hexagonal Mo₃HfS₈ [P6̄m2]
functional: GFN1-xTB (tight binding)
remark: doubtful: it relaxed to a cell whose proportions differ from the given one's by over 8%
atomic volume: 18.7 Å3/atom

trigonal GeSi₂ [P3̄m1]
functional: B3PW91
computed energy band gap: 1.58 eV

YSc2N3 [P-3m1], -1.5% biaxial strain in the (0001) plane
functional: DFT (PBEsol)
computed energy band gap: 0.00 eV

15R-ZnS, applied [11̄00]–[0001] shear of +2.25%
functional: BLYP
average electron effective mass: 0.16 m_0
experiment: unstrained ZnS (phase not stated): electron mass 0.28 m_e (300 K)

trigonal ordered W₀.₅Mo₀.₅N [P3̄m1], ε_biax = +3% in the (0001) plane
functional: DFT (PBE)
remark: doubtful
E(ε) − E(0): 34.65 meV/atom

cubic Ti₄CN₃ [Pm3̄m], P = 7.5 GPa
functional: DFT (PBEsol)
bulk modulus: 325 GPa

monoclinic ZrTi₂N₃ [C2/m], ε_biax = +2.4% in the (010) plane
functional: DFT (r2SCAN)
density of states N(E) averaged over approximately EF ± 0.4 eV: 0.407 states/eV per atom
E(ε) − E(0): 19.15 meV/atom
⟨σ∥⟩ (tension positive): 11.96 GPa

Al3GaSe6 [R3]
functional: DFT (PBEsol)
calculated density: 5.035 g/cm3
mean nearest-neighbour (NN) spacing: 2.518 Å
a-axis lattice constant: 6.415 Å
c-axis length: 17.33 Å
mean bond length between the Se site and its 4 nearest neighbours: 2.565 Å

monoclinic Sm₂CoNiO₆ [P2₁/c]
functional: PBE+U
atomic volume: 11.3 Å3/atom

rhombohedral AuAg [R3̄m]
functional: DFT (PBE)
a-axis lattice constant: 2.932 Å
c-axis length: 14.38 Å
calculated density: 14.19 g/cm3
mean nearest-neighbour (NN) spacing: 2.932 Å

hexagonal NaCdP [P6₃mc]
functional: PBE0
computed lowest direct band-gap energy E_dir: 1.623 eV

cubic WNbCo₄ [F4̄3m]
functional: DFT (PBE)
density of states N(E) averaged over approximately EF ± 0.2 eV: 1.686 states/eV per atom
near-EF spin polarization: -6.72 %
maximum local spin moment: 0.169 μ_B

B2 YZn [Pm3̄m]
functional: DFT (PBE)
bulk modulus: 59 GPa
experiment: bulk modulus 64.2 GPa (single crystal, from single-crystal elastic constants)

trigonal ordered WS₁.₇₅Te₀.₂₅ [P3m1], uniaxial [112̄0] strain of +1.5%
functional: GFN1-xTB (tight binding)
atomic volume: 17.4 Å3/atom

hcp La
functional: r2SCAN+rVV10
density of states N(E) averaged over approximately EF ± 0.2 eV: 1.741 states/eV per atom

Pt2Ge [P63/mmc]
functional: DFT (r2SCAN)
density of states N(E) averaged over approximately EF ± 0.2 eV: 0.447 states/eV per atom